Computed values

Formula, Symmetry, Case, Theory, Remark, Result, experiment
SrCuBiF, P4/nmm, -, DFT-LDA, doubtful: it includes the strain energy of another functional's geometry, formation energy per atom -1.69 eV/atom, -
MgPt6Pd, No. 225, -, HSE06 hybrid DFT, without LO-TO splitting, ω_max(Γ) 275 cm^-1, -
Ca2Pt3Zn, No. 166, -, PET-MAD-S 1.6 (machine-learned potential), -, atomic volume 18.5 Å³ per atom, -
Ta2Co, No. 140, -, MACE-MPA-0 (machine-learned potential), -, wavenumber of the lowest-lying optical phonon at the Brillouin zone centre (negative if imaginary) 90.36 cm^-1, -
TiO2-II, Pbcn, -1% biaxial strain in the (001) plane, TPSS, -, computed E_gap 2.86 eV, "TiO2 (Pbcn): band gap 3.18 eV (powder, nanostructure, valence-loss EELS and UV-VIS diffuse reflectance)"
Zr3Te4, No. 166, -, r²SCAN+rVV10, -, mean density of states in a window of roughly ±0.2 eV centred on E_F 0.642 states/eV per atom, -
Cs2MgSnTe4, I-42m, -, evGW@r²SCAN, -, computed E_gap 2.84 eV, -
Pd4Ag4AlGa, Cmmm, -, PET-OMAD-S (machine-learned potential), -, formation energy per atom -0.43 eV/atom, -
lead metatantalate (PbTa2O6), No. 123, -, HSE06 hybrid DFT, -, computed E_gap 3.35 eV, -
SrLaInSn, No. 216, -, BEEF-vdW, -, mean density of states in a window of roughly ±0.2 eV centred on E_F 0.729 states/eV per atom; average band velocity magnitude at E_F 5.314 10⁵ m/s; G_VRH 15.47 GPa; modulus of elasticity (Hill average) 40.64 GPa; C11 44.33 GPa; C12 32.38 GPa, -
AgHg2AlTe4, No. 121, -, GW (G₀W₀@r²SCAN), -, computed E_gap 0.92 eV, -
In2BAlAs4, No. 160, -, DFT (PBEsol), -, mean density of states in a window of roughly ±0.2 eV centred on E_F 0.047 states/eV per atom, -
HfAl2Mn3, No. 123, "+1.8% shear, axes [100] and [001]", r2SCAN meta-GGA, without LO-TO splitting, ω_max(Γ) 302 cm^-1, -
SnPtS2Se2, No. 44, -, HSE06 hybrid DFT, doubtful: it includes the strain energy of another functional's geometry, formation energy per atom -0.45 eV/atom, -
CdZn3S3Te, No. 156, "ε_[1-100] = +0.75%, uniaxial", Stillinger-Weber (force field), -, atomic volume 23.4 Å³ per atom, -
In2SnGeS4, No. 10, -, mBEEF, doubtful: it includes the strain energy of another functional's geometry, formation energy per atom -0.26 eV/atom, -